Ag2CuSn (Pmn21), +1.6% biaxial strain in the (100) plane by GGA-PBEsol → volume 17 Å³ per atom
Ba2O6TiZr (P4/mmm, No. 123), -1.2% biaxial strain in the (001) plane by MACE-MPA-0 (machine-learned potential) → volume 14 Å³ per atom
CW2 (P-31m, No. 162), -0.75% biaxial strain in the (0001) plane by rSCAN → volume 12 Å³ per atom
HfN3TiZr (Imm2, No. 44) by GGA-PBE → volume 11 Å³ per atom
AsGa2N (P3m1, No. 156) by PET-OMAD-S (machine-learned potential) → volume 17 Å³ per atom
Nb3Sb (Pm-3n, No. 223), -1% biaxial strain in the (111) plane by PET-OMat-S (machine-learned potential) → volume 19 Å³ per atom [expt.: unstrained Nb3Sb (Pm-3n): volume = 18.19 Å³/atom (diffraction)]
Hg5Se2Te3 (C2), +1.5% biaxial strain in the (001) plane by Stillinger-Weber (force field) → volume 32 Å³ per atom
BiLa4Sb3 (Pm-3m, No. 221), -2.25% uniaxial strain along [001] by GGA-PBE → volume 35 Å³ per atom